Calculated properties

* GaGeIn10 (space group C2): PET-OMAD-S (machine-learned potential) volume 24.4 Å³/atom
* P2Ru2Y (space group I4/mmm): DFT (PBE) density of states within about 0.2 eV of the Fermi level 0.377 states/eV per atom
* lead metastannate (space group I4/m), biaxial ε∥ = -1%, (001) plane: DFT (PBEsol) strain normal to the (001) plane 0.710 %
* Hf2N5Ta3 (space group R-3m): DFT (PBEsol) volume 10.8 Å³/atom
* Ge3Hf3N8 (space group P-6): DFT (PBEsol) hole mass (harmonic mean over directions) 1.281 m_e
* scandium aluminate (space group R3c): RPBE hole mass (harmonic mean over directions) 1.176 m_e, shear modulus (Hill average) 98.34 GPa, Young's modulus (Hill average) 247.1 GPa, elastic constant C11 350.6 GPa, elastic constant C12 150.1 GPa; vs measured: ScAlO3 (perovskite, Pnma): shear modulus = 140 GPa (isotropic aggregate)
* LuSBr (space group Pmmn): rev-vdW-DF2 hole mass (harmonic mean over directions) 0.484 m_e
* Ge2In2STe4 (space group Cm), at 8 GPa: DFT (PBEsol) volume 23.6 Å³/atom
* 10H-zinc sulfide, under uniaxial strain of +4.5% in the [0001] direction: revPBE+D3(BJ) calculated smallest direct gap 1.881 eV; vs measured: unstrained ZnS (zincblende, F-43m): band gap = 3.54 eV (300 K, direct)
* CuGaSe4Zn2 (space group R3m), biaxial ε∥ = -1%, (0001) plane: MACE-MPA-0 (machine-learned potential) volume 23.4 Å³/atom
* sodium orthothioborate (space group C2/c), [001]–[010] shear strain: +1.5%: DFT-LDA energy relative to the unstrained cell 0.151 meV/atom, shear stress 0.169 GPa
* orthorhombic palladium monosilicide: SCAN density of states within about 0.2 eV of the Fermi level 0.269 states/eV per atom
* Pt4Pd (space group R-3m), +1.6% biaxial strain in the (0001) plane: DFT (PBE) strain normal to the (0001) plane -1.759 %
* Ge2IrPt (space group Pmc21): DFT (PBE) lattice constant a 3.724 Å, lattice constant b 6.275 Å, lattice constant c 5.605 Å, density 13.50 g/cm³, mean distance to the nearest neighbour 2.492 Å, shortest distance from Ge to its first shell of neighbours 2.492 Å
* AlN2Sc (space group P4/mmm): RPBE calculated smallest direct gap 0.812 eV
* InN4Sc3 (space group Pm), keeping the InGa3N4 lattice: SCAN calculated smallest direct gap 3.683 eV
* O4SiSn (space group Pc), under uniaxial strain of +1% in the [010] direction: DFT (PBEsol) lattice constant a 5.228 Å, lattice constant b 5.378 Å, lattice constant c 9.079 Å, density 3.353 g/cm³, mean distance to the nearest neighbour 1.686 Å, shortest distance from Sn to its first shell of neighbours 1.939 Å
* CsCl-type CsI (space group Pm-3m): DFT (PBE) density 4.256 g/cm³, mean distance to the nearest neighbour 4.038 Å, lattice constant a 4.663 Å, mean distance from the Cs site to its 8 nearest neighbours 4.038 Å; vs measured: density = 4.51 g/cm³ (cubic, 298 K), a = 4.57 Å (298 K)
* rocksalt cesium chloride (space group Fm-3m), under uniaxial strain of +1% in the [110] direction: revPBE+D3 energy relative to the unstrained cell 0.235 meV/atom, uniaxial stress, positive in tension 0.166 GPa
* NbO8Ti3 (space group P2/m), biaxial ε∥ = -3%, (100) plane: DFT (PBE) (remark: doubtful) density of states within about 0.4 eV of the Fermi level 0.277 states/eV per atom
* PtTe2, sheet: DFT (PBEsol) (remark: doubtful) mean electron mass 0.38 m_e
* rutile zinc fluoride (space group P42/mnm), biaxial ε∥ = +1.6%, (001) plane: DFT (PBE) strain normal to the (001) plane -1.358 %
* HfO8SiTiZr (space group I-4m2), biaxial ε∥ = +2%, (110) plane: HSE03 calculated smallest direct gap 4.926 eV
* Cu3GeO4 (space group C2/m), keeping the Sn3GeO4 lattice: rev-vdW-DF2 density of states within about 0.4 eV of the Fermi level 0.396 states/eV per atom